First-principles data

[HISS] ordered Ga0.8Al0.2P0.2Sb0.8 in #160 (remark: doubtful): calculated smallest direct gap = 0.237 eV
[GGA-PBEsol] Rb2AgBr3Cl in #38: volume = 35 Å³ per atom
[PBEsol on HSE06 bands + spin-orbit coupling] LiSr2AsO in #123: electron mobility at 300 K (mean over directions) = 138.5 cm²/(V s), electron mobility at 300 K (in the basal plane) = 136.9 cm²/(V s), electron mobility at 300 K (along c) = 141.7 cm²/(V s), hole mobility at 300 K (mean over directions) = 126.6 cm²/(V s), hole mobility at 300 K (in the basal plane) = 59.68 cm²/(V s), hole mobility at 300 K (along c) = 260.5 cm²/(V s)
[optB88-vdW] AgBiS in #62 (remark: doubtful: it includes the strain energy of another functional's geometry): formation energy = -0.1 eV per atom
[r2SCAN meta-GGA] HfPt2B2 in I4/mmm (remark: without LO-TO splitting): highest zone-center phonon = 873 cm⁻¹
[r2SCAN+D4] Rb2Ca2SbBi in #99, +1.5% uniaxial strain parallel to [100]: static dielectric constant = 11
[WC] Ga2AsPS6Se2 in #1: hole mass (harmonic mean over directions) = 0.843 m_e
[HSE06 hybrid DFT] Mn3SnGe2 in P6/mmm: calculated band gap = 0.0 eV
[revTPSS] ordered In0.5Al0.5P0.5Sb0.5 in #6 (remark: doubtful: the gap is so narrow that the bands may be inverted): electron effective mass = 0.09 electron masses
[GGA-PBEsol] Mo3Ru2Cu3 in P-4m2: calculated band gap = 0.0 eV
[r2SCAN+D3(BJ)] MgZn5Te2Se4 in #8 (remark: doubtful: it includes the strain energy of another functional's geometry): formation energy = -0.8 eV per atom
[r2SCAN meta-GGA] Mg2CdO3 in #129, in the unit cell of Mg2ZnO3: mean distance to the nearest neighbour = 2.010 Å, mean distance from the Cd site to its 6 nearest neighbours = 2.199 Å
[DFT-LDA] BaCaBiBr in R-3m: volume = 36 Å³ per atom
[PET-MAD-S 1.6 (machine-learned potential)] InGa6P5As2 in #160: formation energy = -0.5 eV per atom
[BEEF-vdW] CS14 in #166: volume = 31 Å³ per atom; vs expt.: volume = 25.30 Å³/atom (diffraction)
[r2SCAN meta-GGA] Cr4Ga in #87: volume = 12 Å³ per atom
[vdW-DF-C09] sodium nickel oxide in #14: density of states within about 0.2 eV of the Fermi level = 0.221 states/eV per atom, spin polarisation near the Fermi level = 92.45 %, largest spin moment on one atom = 0.711 μB; vs expt.: NaNiO2 (monoclinic Jahn-Teller distorted layered structure, C2/m): ordered moment = 1 μB (powder, for Ni, neutron diffraction)
[HSE06 hybrid DFT] SrCaPb2O6 in Pmc21: calculated band gap = 1.6 eV
[PET-OMat-S (machine-learned potential)] HfNb2Mn3 in #123 (remark: without LO-TO splitting): highest zone-center phonon = 285 cm⁻¹
[GGA-PBEsol] ordered ZnS0.5Se0.25Te0.25 in #6, -0.8% uniaxial strain parallel to [100] (remark: without LO-TO splitting): highest zone-center phonon = 316 cm⁻¹
[PET-MAD-S 1.6 (machine-learned potential)] tetragonal VIr (remark: without LO-TO splitting): highest zone-center phonon = 214 cm⁻¹
[GGA-PBEsol] TaCu6Al in P4/mmm: lowest optical phonon at the zone centre (negative if imaginary) = 94.35 cm⁻¹
[rSCAN] TiRuSi2 in Pmn21: calculated band gap = 0.0 eV
[B1WC] magnesium sulfate in #82, -0.5% uniaxial strain parallel to [001]: calculated band gap = 7.4 eV